Calculated properties

(100) CoCeSb₂ surface (space group P4/nmm), thickness t = 4.3 Å / PBEsol / magnetic moment: 0.00 μB/atom
(001) NaCl-type NpS surface, thickness t = 10.8 Å / PBEsol+SOC / magnetic moment: 1.65 μB/atom
RhRu, (10-11)-cut slab, film thickness ca. 9 Å, Miller–Bravais indices {20-21} in the hexagonal parent, Co substitution at the outermost Rh positions / r2SCAN / magnetic moment: 0.32 μB/atom
Ti2SnN, (11-20) film, about 8 Å thick (on the ordered crystal's own axes), with Si for the outermost Sn / HSE06 / magnetic moment: 0.13 μB/atom
Al₂FeMn (space group Fm-3m) / optPBE-vdW / magnetic moment: 0.66 μB/atom [measured: Al2FeMn (alloy, Pm-3m): saturation moment per atom = 0.44 μB (2 K, SQUID)]
InCd₄Rh₆Mn (space group Amm2) / PBEsol / magnetic moment: 0.31 μB/atom
(10-10) Eu₂PBr surface (space group R-3m), thickness t = 6.1 Å / r2SCAN / magnetic moment: 3.50 μB/atom
Nb2CoNi3 (space group P63/mmc) / r2SCAN / magnetic moment: 0.49 μB/atom
IrFe₄, (110)-cut slab, ~9 Å slab cut parallel to {310} of the cubic parent structure, with Ru occupying the outermost Fe sites / GAM / magnetic moment: 2.20 μB/atom
post-perovskite IrCaO₃ / GAM (remark: doubtful) / magnetic moment: 0.16 μB/atom [measured: saturation moment per atom = 0.008 μB (polycrystal, 5 K, SQUID magnetometry)]
(110) AlMn₂Si surface (space group P4/mmm), thickness t = 4.1 Å / LDA / magnetic moment: 1.38 μB/atom
TbH2O2Cl (space group P21/m) / r2SCAN (remark: not the ground state) / magnetic moment: 1.00 μB/atom